We ran HSE06 on rhombohedral Ti2Hf5C7 (titanium hafnium carbide) in R3m and found that its heat of formation is -0.4 eV per atom. We ran r²SCAN+SOC on orthorhombic InGaAl2N4 (indium gallium aluminum nitride) in Pmm2 and found that its calculated direct band gap is 2.215 eV. We ran SG4 on trigonal Sc3Sb2Te in P-3m1 and found that its average volume per atom is 24 A^3/atom. We ran PBEsol on scheelite LaNbO4 (-3% uniaxial deformation along [001]) (remark: without LO-TO splitting) and found that its maximum zone-center phonon frequency (no LO-TO splitting) is 788 cm-1. Experimentally, LaNbO4 (C2/c) has a highest zone-centre phonon of 803 cm⁻¹ (at room temperature, by Raman spectroscopy, on a polycrystal). When BSH in P21/m is calculated with DD-PBE0, the calculated band-gap energy is 5.2 eV. We ran rVV10 on monoclinic Cr2Se3S in Cm (remark: doubtful) and found that its effective mass of electrons is 1.68 m_0. We ran PBEsol on tetragonal YLuV2Se8 (yttrium lutetium vanadium selenide) in I-4 (remark: doubtful: the gap is so narrow that the bands may be crossed or inverted) and found that its calculated band-gap energy is 0.1 eV. We ran optB88-vdW on rhombohedral BiAlF6 (bismuth aluminum fluoride) in R-3 and found that its average volume per atom is 14 A^3/atom. When trigonal Al6P3AsSb2 in P3m1 is calculated with LDA, the average volume per atom is 23 A^3/atom. When tetragonal ZrNbAs (zirconium niobium arsenide) in I4/mmm is calculated with HSE06, the DOS within ~0.2 eV of EF is 0.472 states/eV per atom. We ran r2SCAN on tetragonal Mn-Mo-Ru compound Mn3MoRu2 in P4/mmm (remark: doubtful) and found that its mass per unit volume is 9.312 g/cm^3, its average nearest-neighbour interatomic distance is 2.608 Å, its a-axis lattice constant is 3.052 Å, its lattice constant c is 8.859 Å and its average nearest-neighbor distance at the 8-coordinate Mn site is 2.615 Å. We ran r2SCAN on orthorhombic BaAg2As4 (barium silver arsenide) in Fddd and found that its lowest zone-center optical phonon frequency (negative if imaginary) is 17.26 cm-1. We ran r²SCAN+rVV10 on orthorhombic BaPb2F6 (barium lead fluoride) in Immm and found that its heat of formation is -3.1 eV per atom. When TiNb2Al9 in Fmmm (at 2.5 GPa) is calculated with r²SCAN+SOC, the DOS within ~0.4 eV of EF is 0.262 states/eV per atom. When CaY3 in P-6m2 is calculated with r2SCAN, the calculated band-gap energy is 0.0 eV. When CaLaZnTaO6 in Cm is calculated with HISS+SOC (remark: without LO-TO splitting), the maximum zone-center phonon frequency (no LO-TO splitting) is 829 cm-1.